Computed values

indium gallium sulfide InGa3S4 (space group #156) by PBE+D3 → CBM effective mass 0.18 m0
NiTi2 intermetallic (space group #225) by RPBE → single-crystal elastic constant C44 7.08 GPa, VRH Poisson's ratio 0.450, aggregate compressional wave velocity V_P 5.213 km/s, isotropic aggregate V_S 1.579 km/s, Debye temperature from elastic constants 207.8 K
chromium zinc tin carbide Cr4ZnSnC2 (space group #187) by PBEsol → mean density of states in a window of roughly ±0.2 eV centred on E_F 0.942 states/eV per atom, spin polarization near E_F -3.15 %, largest atomic spin magnetic moment 0.586 Bohr magnetons
WMoIrPt (space group Pmm2), -1% uniaxial strain along [001] by r²SCAN → mean density of states in a window of roughly ±0.2 eV centred on E_F 0.471 states/eV per atom, average Fermi velocity 5.694 10⁵ m/s, strain energy 2.265 meV atom⁻¹, longitudinal stress in uniaxial tension (+) or compression (−) -5.132 GPa
sodium mercury bromide NaHgBr2 (space group #166) by PBEsol → formation energy from the elements -0.87 eV/atom
Cd4Zn2S3Se3 (space group #156) by LDA (remark: doubtful: it includes the strain energy of another functional's geometry) → formation energy from the elements -0.61 eV/atom
Ni7AuIn4 intermetallic (space group #187), external pressure of 12 GPa by PBEsol → mean atomic volume 13.3 Å³/atom
La2Pt3Pd3 intermetallic (space group #115), biaxially strained by +2% in the (100) plane by PET-OMAD-S (machine-learned potential) (remark: doubtful) → mean atomic volume 18.7 Å³/atom
Hg2Sb2Te5 (space group #164), biaxially strained by +2% in the (0001) plane by PBE+D3(BJ) → mean atomic volume 30.0 Å³/atom
lithium copper bromide LiCuBr2, two-dimensional (2D) nanosheet, in-plane uniaxial ε = -0.5%, ⊥ shortest lattice translation by HSE06+D3(BJ) (remark: doubtful: the reference from which the result counts may be unsound) → IP 6.76 eV
Y3Al5N8 (space group Cmm2) by PET-MAD-S 1.6+D3(BJ) (machine-learned potential) → lowest ω_opt(Γ) (< 0 if imaginary) -149.5 1/cm
RuAl3 intermetallic (space group #136) by r²SCAN → calculated E_g^dir 0.958 eV
Cu2ZnSnSe4 (space group I-42m) by HSEsol → calculated E_g^dir 0.536 eV; vs expt.: Cu2ZnSnSe4 (I-4): band gap = 1.05 eV (single crystal, electrolyte electroreflectance)
WNI, two-dimensional (2D) nanosheet, constrained to the WNBr lattice by MS2 → calculated E_g 0.00 eV
SiGe (space group #166) by HSE06 → calculated E_g^dir 1.224 eV
W3Re intermetallic (space group #10), biaxially strained by +2% in the (001) plane by PET-MAD-S 1.6 (machine-learned potential) → strain energy 15.53 meV atom⁻¹, mean biaxial stress (tension positive) 7.823 GPa
Li16Nb2N8O (space group R-3), +1.6% biaxial strain in the (0001) plane by PBE → strain along the (0001) plane normal -1.213 %
NiAs-type molybdenum mononitride by PET-MAD-S 1.6 (machine-learned potential) → mean atomic volume 10.0 Å³/atom; vs expt.: MoN (P63mc): volume = 10.01 Å³/atom (diffraction)
GaAlNP (space group #26), biaxially strained by +1.5% in the (001) plane by SevenNet-l3i5 (machine-learned potential) → mean atomic volume 15.5 Å³/atom
cadmium zinc sulfide CdZnS2 (space group #156), uniaxial [1-100] strain of +0.75% by PET-MAD-S 1.6 (machine-learned potential) → mean atomic volume 22.4 Å³/atom
CuAu-ordered GaAlN2, uniaxial [001] strain of -3% by LDA (remark: doubtful) → longitudinal stress in uniaxial tension (+) or compression (−) -4.859 GPa
TaNbCN (space group #8), external pressure of 3 GPa by PET-OMAD-S (machine-learned potential) → mean atomic volume 10.8 Å³/atom
tin silicide SnSi7 (space group #8), constrained to the GeSi7 lattice by HSE06 (remark: doubtful: the step to a band edge, which was taken from another method's bands, may not hold here) → calculated E_g 0.64 eV
NiCuAl2 intermetallic (space group #123), ε = +3% along [001], all other strain components zero by PET-OMat-S (machine-learned potential) (remark: without LO-TO splitting) → highest optical phonon frequency at Γ 319 1/cm
Ti2RuFe (space group P4/mmm) by MACE-MPA-0 (machine-learned potential) → mean atomic volume 13.8 Å³/atom
CaMgPt6O8 (space group Pm-3), +1% biaxial strain in the (110) plane by PBEsol (remark: doubtful) → mean density of states in a window of roughly ±0.4 eV centred on E_F 0.229 states/eV per atom
gallium aluminum arsenide Ga2AlAs3 (space group #44), biaxially strained by -0.8% in the (001) plane by PET-OMat-S (machine-learned potential) (remark: without LO-TO splitting) → highest optical phonon frequency at Γ 350 1/cm
AlIn3P4 (space group P-43m), +2% uniaxial strain along [110] by PBEsol (remark: doubtful) → average ε_∞ 10.41, direction-averaged n(0) 3.227
CoZnSn8 intermetallic (space group #21) by PBE → mean density of states in a window of roughly ±0.2 eV centred on E_F 0.479 states/eV per atom
2H-tungsten diselenide by rev-vdW-DF2 → bulk modulus K 48 GPa; vs expt.: bulk modulus = 72 GPa
In3Cu3Sn2 intermetallic (space group #25) by PBEsol → mean atomic volume 20.4 Å³/atom
pyrite-type ruthenium diselenide, external pressure of 6 GPa by SCAN → calculated E_g 0.59 eV; vs expt.: RuSe2 (Pa-3) at ambient pressure: optical gap = 1.0 eV (298 K)